DFT results

- alpha-cristobalite germanium(IV) oxide (P41212): DFT (r2SCAN) computed band gap Eg 4.20 eV; vs measured: GeO2 (rutile, P42/mnm): band gap 4.68 eV (10 K, optical absorption)
- AlZnON (Pmc21): DD-r²SCANH with spin-orbit coupling computed band gap Eg 4.43 eV
- FeNbB (P-62m): DFT (r2SCAN) computed band gap Eg 0.00 eV
- Mg3Se2S (Cc): hybrid DFT (HSE06) computed band gap Eg 3.85 eV
- perovskite calcium metastannate: r²SCANh computed band gap Eg 4.18 eV; vs measured: band gap 4.4 eV (powder, diffuse reflectance)
- BaSr2AlO4F (I4/mcm): hybrid DFT (HSE06) computed band gap Eg 6.12 eV
- chalcopyrite MgSiAs2 (I-42d): G0W0 with spin-orbit coupling computed band gap Eg 2.05 eV; vs measured: optical gap 1.83 eV (at an unstated temperature)
- Cu2GeO3 (Cmc21): hybrid DFT (HSE06) computed band gap Eg 1.86 eV
- wurtzite-kesterite ZnAg2SiS4: hybrid DFT (HSE06) computed band gap Eg 3.00 eV; vs measured: optical gap 3.28 eV
- Sr4SbAsO (P4/nmm): DFT (r2SCAN) computed band gap Eg 1.46 eV
- Ba4Ta2O9 (P-6): r²SCANh computed band gap Eg 4.89 eV
- orthorhombic disilver sulfate: DFT (r2SCAN) computed band gap Eg 1.69 eV; vs measured: band gap 3.86 eV (orthorhombic, powder, 300 K, UV-vis-NIR diffuse reflectance)